DFT results

## ordered Mg0.75Cd0.25Te (No. 215)
PBEsol results
density: 4.299 g cm⁻³
average nearest-neighbor distance: 2.791 Å
unit-cell edge length a: 6.453 Å
mean nearest-neighbour (NN) distance of cadmium for a coordination number of 4: 2.817 Å
mean nearest-neighbour (NN) distance of magnesium for a coordination number of 4: 2.787 Å

## ordered Mg0.25Zn0.75O (No. 221)
PBEsol results
density: 6.135 g cm⁻³
average nearest-neighbor distance: 2.127 Å
unit-cell edge length a: 4.254 Å
mean nearest-neighbour (NN) distance of magnesium for a coordination number of 6: 2.127 Å
mean nearest-neighbour (NN) distance of zinc for a coordination number of 6: 2.127 Å

## RhAl3 (No. 187)
PBEsol results
density: 5.043 g cm⁻³
average nearest-neighbor distance: 2.606 Å
unit-cell edge length a: 2.883 Å
c-axis length: 8.409 Å
average nearest-neighbor distance at the 12-coordinate Rh site: 2.705 Å

## B2 RuAl (No. 221), +0.8% strain applied along the [110] axis
PBEsol results
density: 8.037 g cm⁻³
average nearest-neighbor distance: 2.573 Å
shortest Al nearest-neighbour distance: 2.573 Å
largest Al–ligand distance in the first coordination shell: 2.588 Å
mean lateral strain ε_lat: -0.208 %
expt.: unstrained RuAl (CsCl type (B2), Pm-3m): density 7.87 g/cm³ (theoretical density)

## Cu3NbS4 (I-42m)
PBEsol results
density: 4.712 g cm⁻³
average nearest-neighbor distance: 2.268 Å
unit-cell edge length a: 5.268 Å
c-axis length: 10.46 Å
average nearest-neighbor distance at the 4-coordinate Nb site: 2.311 Å

## rocksalt CaO (No. 225), +1.5% strain applied along the [001] axis
PBEsol results
density: 3.405 g cm⁻³
average nearest-neighbor distance: 2.377 Å
shortest Ca nearest-neighbour distance: 2.377 Å
largest Ca–ligand distance in the first coordination shell: 2.420 Å
mean lateral strain ε_lat: -0.299 %
expt.: unstrained CaO (Fm-3m): density 3.32 g/cm³ (293 K, approximate)

## ordered In0.5Ga0.5O (No. 166)
PBEsol results
density: 7.079 g cm⁻³
average nearest-neighbor distance: 2.067 Å
unit-cell edge length a: 2.995 Å
c-axis length: 19.61 Å
average nearest-neighbor distance at the 2-coordinate In site: 2.255 Å

## CaSSe4 (No. 63)
r2SCAN results
density: 3.506 g cm⁻³
average nearest-neighbor distance: 2.353 Å
unit-cell edge length a: 8.748 Å
cell length b: 8.370 Å
c-axis length: 10.04 Å
mean radius of the first coordination shell around the selenium site: 2.251 Å

## InAl2N3 (No. 119)
PBEsol results
density: 4.872 g cm⁻³
average nearest-neighbor distance: 1.947 Å
unit-cell edge length a: 3.234 Å
c-axis length: 13.74 Å
average nearest-neighbor distance at the 4-coordinate N site: 1.986 Å

## rock-salt InN (Fm-3m)
r2SCAN results
density: 8.482 g cm⁻³
average nearest-neighbor distance: 2.328 Å
unit-cell edge length a: 4.655 Å
mean nearest-neighbour (NN) distance of indium for a coordination number of 6: 2.328 Å
expt.: InN (P63mc): density 6.88 g/cm³

## Hf4C3N (Pm-3m)
PBEsol results
density: 13.23 g cm⁻³
average nearest-neighbor distance: 2.289 Å
unit-cell edge length a: 4.577 Å
mean nearest-neighbour (NN) distance of carbon for a coordination number of 6: 2.289 Å
mean nearest-neighbour (NN) distance of nitrogen for a coordination number of 6: 2.289 Å

## RuOs3Si4 (No. 229)
PBEsol results
density: 12.91 g cm⁻³
average nearest-neighbor distance: 2.539 Å
unit-cell edge length a: 5.864 Å
mean nearest-neighbour (NN) distance of osmium for a coordination number of 8: 2.539 Å
mean nearest-neighbour (NN) distance of ruthenium for a coordination number of 8: 2.539 Å

## WSiC2 (No. 160)
r2SCAN results
density: 8.431 g cm⁻³
average nearest-neighbor distance: 1.930 Å
unit-cell edge length a: 3.100 Å
c-axis length: 16.75 Å
average nearest-neighbor distance at the 4-coordinate W site: 2.052 Å

## NbRhCoAl (No. 99)
PBEsol results
density: 8.751 g cm⁻³
average nearest-neighbor distance: 2.531 Å
unit-cell edge length a: 2.825 Å
c-axis length: 6.697 Å
average nearest-neighbor distance at the 14-coordinate Nb site: 2.837 Å

## ordered Hf0.75Ti0.25C (No. 221)
PBEsol results
density: 11.19 g cm⁻³
average nearest-neighbor distance: 2.271 Å
unit-cell edge length a: 4.541 Å
mean nearest-neighbour (NN) distance of titanium for a coordination number of 6: 2.271 Å
mean nearest-neighbour (NN) distance of hafnium for a coordination number of 6: 2.271 Å

## double perovskite Ba2CdWO6 (No. 225)
PBEsol results
density: 7.652 g cm⁻³
average nearest-neighbor distance: 2.160 Å
unit-cell edge length a: 8.334 Å
average nearest-neighbor distance at the 6-coordinate Cd site: 2.245 Å

## TaV (No. 221)
PBEsol results
density: 12.54 g cm⁻³
average nearest-neighbor distance: 2.712 Å
mean nearest-neighbour (NN) distance of vanadium for a coordination number of 8: 2.712 Å
mean nearest-neighbour (NN) distance of tantalum for a coordination number of 8: 2.712 Å

## NaCl-type NaH
PBEsol results
density: 1.449 g cm⁻³
average nearest-neighbor distance: 2.396 Å
unit-cell edge length a: 4.792 Å
average nearest-neighbor distance at the 6-coordinate Na site: 2.396 Å
expt.: density 1.36 g/cm³ (rock-salt), a = 4.883 Å (cubic rock salt, 300 K, synchrotron powder X-ray diffraction)

## full-Heusler LiPd2Ge, -3% strain applied along the [001] axis
PBEsol results
density: 9.048 g cm⁻³
average nearest-neighbor distance: 2.594 Å
shortest Ge nearest-neighbour distance: 2.594 Å
largest Ge–ligand distance in the first coordination shell: 2.594 Å
mean lateral strain ε_lat: 1.526 %

## Pt7Li (No. 225)
PBEsol results
density: 19.57 g cm⁻³
average nearest-neighbor distance: 2.741 Å
unit-cell edge length a: 7.752 Å
average nearest-neighbor distance at the 12-coordinate Li site: 2.741 Å
expt.: a = 7.725 Å (diffraction)

## W2N (No. 141)
PBEsol results
density: 17.76 g cm⁻³
average nearest-neighbor distance: 2.097 Å
unit-cell edge length a: 4.252 Å
c-axis length: 7.899 Å
average nearest-neighbor distance at the 3-coordinate W site: 2.118 Å
expt.: W2N (cubic, Fm-3m): density 17.8 g/cm³ (298 K)

## ordered In0.5Al0.5Sb (No. 156)
PBEsol results
density: 5.023 g cm⁻³
average nearest-neighbor distance: 2.710 Å
unit-cell edge length a: 4.470 Å
c-axis length: 7.361 Å
average nearest-neighbor distance at the 4-coordinate Sb site: 2.746 Å

## NaCl-type ZnS
PBEsol results
density: 5.113 g cm⁻³
average nearest-neighbor distance: 2.510 Å
unit-cell edge length a: 5.021 Å
shortest interatomic distance involving Zn: 2.510 Å
expt.: ZnS (α, hexagonal, P63mc): density 3.98 g/cm³

## ordered Sc0.5In0.5N (No. 115)
PBEsol results
density: 5.284 g cm⁻³
average nearest-neighbor distance: 2.107 Å
unit-cell edge length a: 3.494 Å
c-axis length: 4.835 Å
average nearest-neighbor distance at the 4-coordinate In site: 2.162 Å

## PtNiSi4 (R-3m)
r2SCAN results
density: 6.946 g cm⁻³
average nearest-neighbor distance: 2.364 Å
unit-cell edge length a: 3.953 Å
c-axis length: 19.41 Å
average nearest-neighbor distance at the 8-coordinate Pt site: 2.475 Å

## rock-salt BaTe (Fm-3m)
PBEsol results
density: 5.225 g cm⁻³
average nearest-neighbor distance: 3.479 Å
unit-cell edge length a: 6.957 Å
average nearest-neighbor distance at the 6-coordinate Ba site: 3.479 Å
expt.: density 5.13 g/cm³ (298 K), a = 6.99 Å (rock-salt, 298 K)

## Na4H3F (No. 221)
PBEsol results
density: 1.780 g cm⁻³
average nearest-neighbor distance: 2.369 Å
unit-cell edge length a: 4.738 Å
mean nearest-neighbour (NN) distance of fluorine for a coordination number of 6: 2.369 Å
mean nearest-neighbour (NN) distance of hydrogen for a coordination number of 6: 2.369 Å

## A15 Mo3Si (No. 223)
PBEsol results
density: 9.131 g cm⁻³
average nearest-neighbor distance: 2.503 Å
unit-cell edge length a: 4.862 Å
average nearest-neighbor distance at the 14-coordinate Mo site: 2.825 Å
expt.: density 8.7 g/cm³ (A15), a = 4.886 Å (diffraction)

## ordered NiGe0.25Si0.75 (No. 146)
PBEsol results
density: 7.045 g cm⁻³
average nearest-neighbor distance: 2.360 Å
unit-cell edge length a: 6.363 Å
c-axis length: 7.899 Å
average nearest-neighbor distance at the 13-coordinate Ni site: 2.588 Å

## ScTiN2 (No. 123)
PBEsol results
density: 4.941 g cm⁻³
average nearest-neighbor distance: 2.161 Å
mean nearest-neighbour (NN) distance of titanium for a coordination number of 6: 2.165 Å
mean nearest-neighbour (NN) distance of scandium for a coordination number of 6: 2.165 Å

## Na4IBr3 (Pm-3m)
PBEsol results
density: 3.398 g cm⁻³
average nearest-neighbor distance: 3.037 Å
unit-cell edge length a: 6.074 Å
mean nearest-neighbour (NN) distance of iodine for a coordination number of 6: 3.037 Å
mean nearest-neighbour (NN) distance of bromine for a coordination number of 6: 3.037 Å

## MgPb3Se4 (No. 221)
r2SCAN results
density: 7.206 g cm⁻³
average nearest-neighbor distance: 3.026 Å
unit-cell edge length a: 6.052 Å
mean nearest-neighbour (NN) distance of lead for a coordination number of 6: 3.026 Å
mean nearest-neighbour (NN) distance of magnesium for a coordination number of 6: 3.026 Å